At the r2SCAN level, FeLaSb2 (#129) (remark: not the ground state; doubtful) shows a volume of 24.3 A^3/atom. According to r2SCAN, NaCsSeF6 (#149) (biaxially strained by +2% in the (0001) plane) has a strain-induced change in total energy of 1.863 meV per atom and a direction-averaged in-plane stress σip (positive for tension) of 0.727 GPa. At the r2SCAN level, HgCd2MgTe4 (#38) shows a conduction-band effective mass of 0.07 m₀. According to HSE06, D0a Ni3Nb (remark: without LO-TO splitting) has a top zone-centre optical mode of 269 1/cm. According to r2SCAN, In6P4SbAs (#8) has a lowest ω_opt(Γ) (< 0 if imaginary) of 35.82 1/cm. At the PET-OMat-S (machine-learned potential) level, Cd3Zn4Se7 (R3m) (remark: without LO-TO splitting) shows a top zone-centre optical mode of 222 1/cm. According to BEEF-vdW, ZrHf3O8 (#1) has a conduction-band effective mass of 1.61 m₀. At the PBEsol level, stannite-type ZnCu2GeTe4 (uniaxially strained by +1.5% along [100], zero transverse strain) shows a strain-induced change in total energy of 1.436 meV per atom and a uniaxial stress (+ tensile, − compressive) of 1.144 GPa. At the optB88-vdW level, Pb4SSe2Te (#12) (remark: without LO-TO splitting) shows a top zone-centre optical mode of 163 1/cm. At the PET-OMAD-S (machine-learned potential) level, CaMg3Sc2Ag6 (I4mm) shows a formation energy per atom of -0.26 eV atom⁻¹. According to HSE06, SrAgCO3F (#187) (keeping the KSrCO3F lattice) has a calculated electronic band gap of 3.23 eV. According to HSE06, AlRuMg (#47) has a lowest ω_opt(Γ) (< 0 if imaginary) of 152.9 1/cm. According to PBEsol+DMFT, Au3Ti (#123) has a largest persistent d-electron local moment in the paramagnet of 0.435 Bohr magnetons, a max. d-shell μ_inst of 1.688 Bohr magnetons and a ratio of the quasiparticle effective mass to the band mass of 1.353. According to HSE06, Ba3Lu2Se6 (I4/mmm) (remark: doubtful: it includes the strain energy of another functional's geometry) has a formation energy per atom of -2.13 eV atom⁻¹. At the r2SCAN level, LN-type zinc metatitanate (under uniaxial strain of -1.6% in the [1-100] direction) shows a volume of 10.2 A^3/atom. According to optB86b-vdW, Pt2PdZn4 (I4/mmm) has a volume of 15.7 A^3/atom. At the PBEsol level, Ag2Zn4La (#139) shows an electronic DOS in a window of about ±0.2 eV centered on the Fermi energy of 0.284 states/eV per atom, a polycrystalline shear modulus in the Voigt-Reuss-Hill approximation of 32.30 GPa, a VRH Young's modulus of 86.62 GPa, a c11 of 158.9 GPa, a c12 of 58.94 GPa and a c13 of 49.83 GPa. At the PBEsol level, BaAs (#187) (remark: without LO-TO splitting) shows a top zone-centre optical mode of 188 1/cm. According to r²SCAN-L, titanium(III) phosphide (#160) has a volume of 15.6 A^3/atom. According to PBEsol, AlIn2N2As (#156) (remark: without LO-TO splitting) has a top zone-centre optical mode of 701 1/cm. At the PBEsol level, Fr2AsOClF4 (I4mm) shows a polycrystalline shear modulus in the Voigt-Reuss-Hill approximation of 5.37 GPa, a VRH Young's modulus of 14.10 GPa, a c11 of 32.35 GPa, a c12 of 9.68 GPa, a c13 of 7.27 GPa and a c33 of 12.35 GPa. According to HSE06, Cd2BeS2Te (I-4m2) has a mass density of 4.909 g cm⁻³, a mean NN distance of 2.430 Å, a cell length a of 4.021 Å, a length of lattice vector c of 17.81 Å and an average Be-site bond length (4 nearest neighbors) of 2.244 Å. According to SevenNet-0 (machine-learned potential), D1a Ni4Mo ((001) plane strained biaxially by +3%, remaining dimensions unchanged) has a strain-induced change in total energy of 28.72 meV per atom and a direction-averaged in-plane stress σip (positive for tension) of 12.35 GPa. According to r²SCAN+rVV10, Pb2As2STe4 (R3m) has a mass density of 6.871 g cm⁻³, a mean NN distance of 2.874 Å, a cell length a of 4.155 Å, a length of lattice vector c of 53.68 Å and an average As-site bond length (6 nearest neighbors) of 2.929 Å. At the PBEsol level, RuTiBaAs2 (#119) shows a formation energy per atom of -0.87 eV atom⁻¹. According to RPA@r²SCAN, YSbO4 (Cmmm) has a formation energy per atom of -2.55 eV atom⁻¹. At the PBEsol level, BaMg4Ga2Sn (P4/mmm) shows a c33 of 73.80 GPa, a c44 of 34.05 GPa, a polycrystalline Poisson's ratio ν (Hill average) of 0.221, a polycrystalline longitudinal elastic wave velocity vl of 4.449 km s⁻¹, a S-wave velocity of the polycrystalline material of 2.662 km s⁻¹ and a Debye temperature from elastic constants of 299.1 K. According to mBEEF, CdO (Fm-3m) has a volume of 13.4 A^3/atom. In the lab, it shows a volume of 12.94 Å³/atom (diffraction). At the r2SCAN level, Zn2Ag4Si2Se3S5 (#1) shows a harmonic mean of the directional hole effective masses of 0.768 m₀, a highest phonon frequency at q = 0 for the cell used in the calculation of 511.2 1/cm and an alloy formation enthalpy from the Pmn21 parent compounds Ag2ZnSiS4 and Ag2ZnSiSe4 of -0.243 meV per atom. At the PET-OMat-S (machine-learned potential) level, Li5Na3Te4 (#215) shows a formation energy per atom of -0.97 eV atom⁻¹. According to TASK, SnInAsSe (P3m1) has a conduction-band effective mass of 0.13 m₀. According to PBEsol, In4NPAs2 (#38) has a Debye temperature from elastic constants of 247.6 K.